DFT results

[r2SCAN] AlN (Fm-3m), -1.6% biaxial strain in the (111) plane (remark: without LO-TO splitting): highest phonon wavenumber at q = 0 (without LO–TO splitting) = 514 cm⁻¹; vs experimental value: AlN (F-43m): highest zone-centre phonon = 646 cm⁻¹ (film, infrared spectroscopic ellipsometry)
[r2SCAN] ZrTi3NbN5 (I4mm): average volume per atom = 10 Å3/atom
[GFN1-xTB (tight binding)] InGaP2 (#156), +2.4% biaxial strain in the (0001) plane: softest optical mode frequency at q = 0 (negative if unstable) = 56.55 cm⁻¹
[GW (G₀W₀@PBE)] YGa2InN4 (#10): calculated E_g^dir = 0.643 eV
[r2SCAN] CaMoO3 (Pm-3m), at 20 GPa: DOS near E_F (about ±0.2 eV) = 0.311 states/eV per atom
[PBE+D3] B1 sodium iodide, -3% uniaxial strain along [111] (remark: without LO-TO splitting): highest phonon wavenumber at q = 0 (without LO–TO splitting) = 130 cm⁻¹; vs experimental value: NaI (Fm-3m): highest zone-centre phonon = 115 cm⁻¹ (film, far-infrared transmission)
[r2SCAN+rVV10] Ge3SiC2 (P3m1), at 0.5 GPa: DOS near E_F (about ±0.2 eV) = 0.261 states/eV per atom
[r2SCAN] In4BrClI2 (Cm), at 1.5 GPa: average volume per atom = 32 Å3/atom
[PBE] TaNbAsP (#44), at 5 GPa: maximum first-shell bond length around phosphorus = 2.550 Å, (V − V_0)/V_0 = -2.600 %
[LDA] TaSiC2 (#156), +4.5% biaxial strain in the (0001) plane, other dimensions held: DOS near E_F (about ±0.2 eV) = 0.509 states/eV per atom, Fermi-surface average of v_F = 3.318 10⁵ m/s
[Stillinger-Weber (force field)] Zn3SeTe2 (#36), +1.5% biaxial strain in the (001) plane: average volume per atom = 27 Å3/atom
[SCAN] PtCoNiSi6 (#107): average volume per atom = 14 Å3/atom